Calculated properties

1. SrZn2N2 (P-3m1): PBE+D3(BJ) average volume per atom 13.5 Å^3/atom
2. orthorhombic AlB5P6 (Amm2, #38): PBE+D3(BJ) average volume per atom 16.3 Å^3/atom
3. tetragonal WTiO4 (I-4m2, #119), +3% biaxial strain in the (001) plane: r²SCAN average volume per atom 11.6 Å^3/atom
4. orthorhombic LaMoP3 (Ama2, #40): GGA-PBE (remark: doubtful: it relaxed to a cell whose proportions differ from the given one's by over 8%) average volume per atom 26.5 Å^3/atom
5. orthorhombic W2SO9 (Cmmm, #65): SevenNet-l3i5 (machine-learned potential) average volume per atom 13.6 Å^3/atom
6. orthorhombic Ni3Ag2CuSn2 (Pmm2, #25), +2% biaxial strain in the (001) plane: r²SCAN average volume per atom 14.8 Å^3/atom
7. Sb (Pm-3m): GGA-PBE average volume per atom 30.0 Å^3/atom; vs lab value: volume = 31.55 Å³/atom (diffraction)
8. orthorhombic Ta2NbN3 (Amm2, #38): SevenNet-0 (machine-learned potential) average volume per atom 11.0 Å^3/atom
9. tetragonal Mg6CdSn (P4/mmm, #123): DFT-LDA (remark: doubtful: the cell isn't fully relaxed) average volume per atom 21.5 Å^3/atom
10. monoclinic ordered Sn0.75Si0.25O2 (P2/m, #10): SevenNet-l3i5 (machine-learned potential) average volume per atom 11.4 Å^3/atom
11. tetragonal Au8O3S (P-42m, #111), -1.6% biaxial strain in the (001) plane: PET-OMat-S (machine-learned potential) average volume per atom 19.5 Å^3/atom
12. trigonal CdMnS2 (P3m1, #156): GGA-PBE (remark: not the ground state) average volume per atom 24.1 Å^3/atom
13. Al2AsSb (R3m), -3% uniaxial strain along [0001]: MACE-MPA-0 (machine-learned potential) average volume per atom 26.0 Å^3/atom
14. orthorhombic AlGa2N3 (Cmcm, #63): rev-vdW-DF2 average volume per atom 10.9 Å^3/atom
15. SrPbZr2O6 (Pmm2), at 2.5 GPa: SevenNet-0 (machine-learned potential) average volume per atom 14.8 Å^3/atom
16. PbSnO2 (P4mm): rev-vdW-DF2 average volume per atom 19.0 Å^3/atom
17. monoclinic ordered ZrS1.25Te0.25Se0.5 (Cm, #8): PET-MAD-S 1.6 (machine-learned potential) average volume per atom 25.5 Å^3/atom
18. HfW2TiO8 (Cmmm), -0.5% uniaxial strain along [001]: GGA-PBEsol average volume per atom 11.2 Å^3/atom
19. monoclinic InSe (C2/m, #12): PBE+D3(BJ) average volume per atom 25.9 Å^3/atom
20. rhombohedral Mn3AgO4 (R-3c, #167): PBE+U average volume per atom 11.9 Å^3/atom
21. α-SnO (P4/nmm), +2.4% biaxial strain in the (001) plane: optB88-vdW average volume per atom 19.6 Å^3/atom; vs lab value: unstrained SnO (P4/nmm): volume = 17.46 Å³/atom (diffraction)
22. Ag (Im-3m): optB88-vdW average volume per atom 18.2 Å^3/atom; vs lab value: Ag (Fm-3m): volume = 17.06 Å³/atom (diffraction)
23. tetragonal Ti3SnS8 (P-4m2, #115), at 20 GPa: SevenNet-0 (machine-learned potential) average volume per atom 16.3 Å^3/atom
24. rhombohedral ordered In0.5Ga0.5P0.5Sb0.5 (R3m, #160), +1.5% uniaxial strain along [0001]: GGA-PBEsol average volume per atom 27.2 Å^3/atom